Computed values

r2SCAN+D3(BJ) predicts that bismuthinite (Bi2S3) [Pnma] has a hole conductivity effective mass (directional harmonic mean) of 1.415 m_e.
RPBE gives the NiFe(110) surface [P4mm] (t_film = 7.1 Å) a WF of 3.93 eV.
r²SCAN predicts that the AlBNP(11-20) surface [P3m1] (t_film = 11.1 Å) has a calculated band-gap energy of 1.84 eV.
As measured, CO2 (Pa-3) has a volume of 14.82 Å³/atom (150 K, diffraction). MACE-MPA-0 (machine-learned potential) gives carbon dioxide [P6222] an average volume per atom of 8.6 A^3/atom.